Simulation summary

formula  space group  case  theory  result  measured
AlMo4C3  P63/mmc, no. 194  -  DFT-r2SCAN  volume 12.1 Å³/atom  -
W3NbS3Se5  Pm, no. 6  +1.2% (001) biaxial strain  PBE+D3(BJ)  lattice constant a 5.729 Å; lattice constant b 3.310 Å; lattice constant c 12.42 Å; density 8.008 g/cm³; mean distance to the nearest neighbour 2.471 Å; shortest distance from Nb to its first shell of neighbours 2.442 Å  -
lithium gallium sulfide  R3m, no. 160  -  PBEsol+D3  volume 17.3 Å³/atom  LiGaS2 (Pna21): volume 19.90 Å³/atom (diffraction)
Ag2CuSn  Pmm2  +2% biaxial strain in the (001) plane  DFT (LDA)  volume 16.5 Å³/atom  -